* As2S6Sr (P-31m, No. 162): PBEsol formation energy from the elements -0.34 eV atom⁻¹
* Ga2NiRh3 (P4/mmm, No. 123): PET-OMat-S (machine-learned potential) minimum optical phonon frequency ω_min at the Γ point (imaginary modes negative) 86.41 cm⁻¹
* VRu3Si2 (P4/mmm), neutral Ru vacancy (14-fold site), 24-atom cell: v2-sregTM density of states within about 0.4 eV of the Fermi energy 0.487 states/eV per atom, spin polarization near the Fermi level 18.10 %, cell spin magnetic moment 3.083 μB, maximum local spin moment 0.725 μB
* Pt12Co2Ni (I4/m): SevenNet-l3i5 (machine-learned potential) formation energy from the elements -0.07 eV atom⁻¹
* Au2MnSn6(110) surface (Immm, No. 71), t_film = 11.1 Å: PBEsol calculated energy band gap 0.00 eV
* Pt2S2Se4Zr (Cm, No. 8), isolated sheet, 2-layer-thick film: rVV10 (remark: doubtful) conduction band minimum below the vacuum level 5.16 eV
* ordered Sn0.5Ge0.1Si0.4 (Cm, No. 8), boron dopant on a silicon site (next to 4 Sn), 1-in-12 replacement: PBEsol calculated largest eigenvalue gap in the neighborhood of the Fermi level 0.232 eV, calculated occupied-unoccupied gap 0.000 eV
* NiPd4Pt (P1, No. 1): SevenNet-l3i5 (machine-learned potential) V/N 14.9 Å3/atom
* lanthanum yttrium oxide(10-11) surface (P6/mmm, No. 191), t_film = 12.1 Å: HSE06 surface energy γ 0.73 J/m^2
* Hf2NbTe8Ti (P1, No. 1), selenium dopant on a tellurium site (site 8 of 8), 1-in-16 replacement: LDA (remark: doubtful: it includes the strain energy of another functional's geometry) ΔE_sub -0.74 eV
* MgHg2STeSe (Cm): MACE-MPA-0 (machine-learned potential) bulk modulus B 34 GPa
* β-osmium tetraphosphide(001) surface (P-1, No. 2), t_film = 18.7 Å: optB88-vdW (remark: doubtful: it includes the strain energy of another functional's geometry) surface energy γ 1.86 J/m^2
* Ba2GePd(11-20) surface (R3m, No. 160), t_film = 9.0 Å: PBEsol calculated energy band gap 0.00 eV
* Bi3SbTe6 (P21/m): HISS calculated energy band gap 1.10 eV
* Ag2S6Sc2Sn (C2/m, No. 12): r2SCAN V/N 21.3 Å3/atom
* CoInTi2(100) surface (C2/m, No. 12), t_film = 18.5 Å: HSE06 density of states within about 0.2 eV of the Fermi energy 0.507 states/eV per atom
* Al2GaNiRh2Ti3 (Amm2, No. 38), neutral nitrogen in an interstitial position, 27 atoms per supercell: PBEsol density of states within about 0.4 eV of the Fermi energy 0.579 states/eV per atom
* Nb3Pd2 (I4/mmm, No. 139), neutral boron in an interstitial position, 25-site supercell, μ_Pd at the Pd-rich limit: r2SCAN+D3(BJ)-ATM formation energy E_f 0.61 eV
* Si2TiZr2(100) surface (P4/mbm, No. 127), t_film = 3.4 Å: r2SCAN surface energy γ 2.47 J/m^2
* ordered In0.8Ga0.2P(100) surface (I-4m2, No. 119), t_film = 8.2 Å: r2SCAN surface energy γ 0.73 J/m^2
* GaHfS (P4/nmm, No. 129), neutral sulfur-on-gallium antisite defect, 48-atom supercell, elemental reference states: N12 (remark: doubtful: it includes the strain energy of another functional's geometry) formation energy E_f -0.75 eV
* Al5Mn(10-10) surface (P-62m, No. 189), t_film = 4.0 Å: r2SCAN+rVV10 surface energy γ 1.28 J/m^2
* Ca5Y3S8 (R-3m), Hf substituting for Ca (site 1 of 3), 1 in 10: r2SCAN (remark: doubtful) ΔE_sub 2.80 eV
* PdPb2 (I4/mcm), (100) surface, 17.2 Å film: MACE-MPA-0 (machine-learned potential) surface energy γ 0.50 J/m^2
* pyrochlore gadolinium stannate: HSE06 calculated largest eigenvalue gap in the neighborhood of the Fermi level 4.462 eV, calculated occupied-unoccupied gap 4.462 eV, maximum local spin moment 6.929 μB; vs measured: band gap = 4.9 eV (experimental value quoted from Pei et al.), ordered moment = 6 μB (pyrochlore, for Gd, 0.1 K, powder neutron diffraction)
* F8Ni2Pt (C2/m, No. 12): HISS (remark: not the ground state) maximum local spin moment 1.818 μB
* In3Sn(100) surface (I4/mmm, No. 139), t_film = 4.7 Å: HSE06 calculated energy band gap 0.00 eV
* Ag6AlGaSn8Sr4 (I-42m, No. 121): r2SCAN V/N 25.3 Å3/atom
* HfTiSe4 (Imma), neutral F interstitial, 24-atom cell, from the pure elements: HSE06 (remark: doubtful: it includes the strain energy of another functional's geometry) formation energy E_f 0.20 eV
* F3MoNa3O3 (R3, No. 146): RPA@r2SCAN (remark: doubtful: it includes the strain energy of another functional's geometry) formation energy from the elements -2.56 eV atom⁻¹
* Br3ClCs2Hg (Immm, No. 71): PET-OMAD-S+D3(BJ) (machine-learned potential) formation energy from the elements -1.51 eV atom⁻¹
* Al2As3Ga6P5 (Pm, No. 6): LDA calculated largest eigenvalue gap in the neighborhood of the Fermi level 0.997 eV, calculated occupied-unoccupied gap 0.997 eV